First-principles data

Sc2Se3 [R-3m], element: Se by r²SCAN+rVV10 => surface selenium vacancy formation energy 4.02 eV
tetragonal Mn2Sb [P4/nmm] by r2SCAN meta-GGA (remark: the magnetic order is undecided) => magnetic moment 0.29 μ_B/atom [lab value: saturation moment per atom 0.633 μB]
TiFe14Co26Ni4Cu2Ga16Ge [Pm] by r2SCAN meta-GGA => compression modulus 186 GPa
BaCuAl3Si3O12 [P-3] by r2SCAN meta-GGA => formation energy -2.98 eV per atom
NaAlGeSe4 [I222] by the study of doping limits (r²SCAN+rVV10, against HSE06's band edges) => Fermi-level limit for hole doping, measured upward from the top of the valence band 0.92 eV, n-type Fermi-level limit below EC 0.66 eV, lower of the two doping limits, each measured into the gap from its band edge 0.66 eV
MoReIr2 [Cmcm] by r2SCAN meta-GGA => compression modulus 367 GPa
NpB2 [P6/mmm] by r2SCAN meta-GGA => cell volume per atom 11.6 Å³ per atom [lab value: volume 11.49 Å³/atom (diffraction)]
spinel Li2MoO4 by r2SCAN meta-GGA => computed band gap 4.37 eV
orthorhombic CaHfO3 by G0W0@r²SCAN, before the exciton => computed Eg (G0W0, no excitonic correction) 6.88 eV
Nd4Si2O7Te2S [I41/amd] by HSE06 hybrid DFT (remark: 4f levels left out) => computed band gap 3.03 eV
Pt10As3Te17 [Cm] by r2SCAN meta-GGA => shear modulus of elasticity 29 GPa, E 71 GPa
Ta(SeO3)F3 [R-3] by vdW-DF-cx => interlayer slip barrier per unit area 0.70 meV/Å^2, energy barrier for interlayer sliding at the more resistant gap if two exist 4.14 meV/Å^2
spinel MgGa2O4 by HSE06 hybrid DFT => computed min. direct gap 5.14 eV
(1-10)-oriented Zr2Fe3Ni surface [P1] by r2SCAN meta-GGA => specific surface energy 2.32 J/m²
MgAl2O4 [Cmm2] by HSE06 hybrid DFT => computed min. direct gap 6.71 eV, theoretical density 3.59 g/cc [lab value: MgAl2O4 (spinel, Fd-3m): density 3.55 g/cm³ (given as specific gravity)]
(0001)-oriented WB2S4 surface [P-6m2] by r²SCAN+rVV10 => specific surface energy 0.12 J/m²
Cs2Rb2Ge2Ta2Si2O15 [C2] by r2SCAN meta-GGA => cell volume per atom 16.8 Å³ per atom
NaCuO2 [C2/m] by r2SCAN meta-GGA => cell volume per atom 11.4 Å³ per atom [lab value: volume 11.44 Å³/atom (diffraction)]
(100)-oriented Sc2Fe2RuAl surface [Cmcm] by r2SCAN meta-GGA => specific surface energy 1.96 J/m²
V2CN [R-3m] by r2SCAN meta-GGA => theoretical density 5.99 g/cc, energy relative to competing phases 112 meV atom⁻¹, E_coh per atom 6.29 eV per atom, density of states at the Fermi energy 0.44 per eV per atom
LiTl8YCu6F24 [Pm-3] by GGA-PBEsol => shear modulus of elasticity 24 GPa, E 62 GPa
Na3Pt5 [P4/mmm] by r2SCAN meta-GGA => theoretical density 13.38 g/cc, E_coh per atom 4.04 eV per atom, density of states at the Fermi energy 0.637 per eV per atom
PdSb2(PO4)2(P2O7)2 [R-3] by r²SCAN+rVV10 => theoretical density 3.80 g/cc, energy relative to competing phases 26 meV atom⁻¹, E_coh per atom 4.96 eV per atom
IrSiAs [Pmn21] by r2SCAN meta-GGA => compression modulus 182 GPa
(001)-oriented FeAlCrO4 surface [P4122] by RPBE => DFT-RPBE adsorption energy Ead of molecularly adsorbed CO2 -0.08 eV
Al2Si7C7N2 [P3m1] by r²SCAN+rVV10 => theoretical density 3.24 g/cc, energy relative to competing phases 27 meV atom⁻¹, E_coh per atom 6.42 eV per atom
Ba2HfSnS6 [P21/c], (100) surface by r²SCAN+rVV10 => specific surface energy 0.59 J/m²
Sc3SbTe [Pnma] by GGA-PBEsol => theoretical density 5.45 g/cc, energy relative to competing phases 55 meV atom⁻¹, density of states at the Fermi energy 0.89 per eV per atom
Zr3InN [Cmcm] by r2SCAN meta-GGA => cell volume per atom 18.5 Å³ per atom
AuAlTe2 [I-42d], H_i defect by r²SCAN, against HSE06's band edges => donor depth below Ec 0.65 eV, acceptor ionization energy ΔEA from the valence band edge 0.48 eV, depth of the defect's deepest level from the nearer band edge 0.48 eV, defect formation energy of interstitial hydrogen in the +1 charge state for EF at the top of the valence band 1.21 eV
W2MoCl6 [Cmce] by r²SCAN+rVV10 => formation energy -1.02 eV per atom
SrSiN2 [I-42d] by r2SCAN meta-GGA => magnetic moment 0.00 μ_B/atom